## CaNa₃B₅O₁₀ (#2)
HSE results
calculated Eg^dir: 6.35 eV
bandgap calculated with spin–orbit coupling (SOC): 6.24 eV

## Au₂AgY₄ (#166)
r²SCAN results
ε2 at 0.5 eV excluding the intraband (Drude) term: 79
ε2 at 0.75 eV excluding the intraband (Drude) term: 58
ε2 at 1 eV excluding the intraband (Drude) term: 35
ε2 at 1.25 eV excluding the intraband (Drude) term: 21
ε2 at 1.5 eV excluding the intraband (Drude) term: 13
ε2 at 2 eV excluding the intraband (Drude) term: 6.6

## CrBiSbO₆ (#102)
r2SCAN+U results
B/G ratio: 2.18
P-wave velocity VP: 6.39 km s⁻¹
transverse elastic wave velocity vt: 3.41 km s⁻¹
average elastic wave velocity vm: 3.81 km s⁻¹
Debye temperature (ΘD): 493 K
amorphous limit of the lattice thermal conductivity: 1.4 W/(m K)

## elpasolite LuNaCs₂Cl₆ (#225)
r2SCAN+rVV10 results
hydrostatic pressure coefficient of the energy gap: -24.9 meV/GPa
calculated dE_g/d ln V: 0.63 eV
calculated logarithmic volume derivative of the minimum direct bandgap: 0.63 eV
K: 25.3 GPa

## Nd₆N₃S₄Br (#62)
r²SCAN results
mean atomic volume: 22.6 Å^3/atom
measured: volume 22.10 Å³/atom (diffraction)

## SnTiHf (#194)
r²SCAN results
lightness in the CIE L*a*b* color space: 75
a*: -1
b* value: -1
CIELAB chroma C*: 2

## CrFeCoO₄ (#76)
r2SCAN+U results
⟨q_Bader⟩(Co): 1.40 e
⟨q_Bader⟩(Fe): 1.81 e
⟨q_Bader⟩(Cr): 1.88 e
⟨q_Bader⟩(O): -1.27 e

## Ti2N2S (P63/mmc)
r²SCAN results
modulus of rigidity (G): 71.3 GPa
E-modulus: 189 GPa
Poisson's ratio (μ): 0.33
density ρ: 4.30 g cm⁻³
K: 182 GPa
elastic anisotropy index Aᵁ: 0.12

## In₃Ag₂La (#12)
r²SCAN results
width of the energy range where the principal components of Re ε differ in sign: 0.00 eV
average imaginary part of the interband relative permittivity (800–2500 nm): 48

## ZrSrGeO₅ (#15)
r2SCAN shifted to the HSE06 gap results
threshold energy for direct absorption of 1 per micrometer: 5.91 eV
calculated E_onset − Eg: 0.41 eV
threshold energy for direct absorption of 10 per micrometer: 6.52 eV
589 nm absorption coefficient due to k-conserving transitions: 0.00 per μm
ideal PCE at 0.5 μm absorber thickness (direct transitions only): 0.0 %

## In₃MgBa₄ (#123)
r²SCAN results
Ba 5p orbital occupancy per atom: 6.0
centre of gravity of the occupied Ba 5p states with respect to the Fermi energy: -14.06 eV
In 5s orbital occupancy per atom: 1.7
centre of gravity of the occupied In 5s states with respect to the Fermi energy: -4.92 eV
In 5p orbital occupancy per atom: 2.8
centre of gravity of the occupied In 5p states with respect to the Fermi energy: -0.90 eV

## Au₂Cu₂PtPd₂ (#12)
r²SCAN results
E_f: -0.08 eV per atom

## Pb₂Mn₃H₂P₄O₁₆ (#14)
r2SCAN+U results
CBM effective mass: 2.00 m_0

## Sr12Cu5In (Immm)
r²SCAN results
mean atomic volume: 36.3 Å^3/atom

## W₂Ta₄Ti₅ (#2)
r²SCAN results
net magnetization: 0.00 Bohr magnetons per atom

## BiSBr (bismuth sulfobromide) (#62)
r2SCAN+rVV10 results
electron mass parallel to the b-axis: 0.30 m_0
effective mass of electrons along the crystallographic a axis: 0.99 m_0
effective mass of electrons along the crystallographic c axis: 1.8 m_0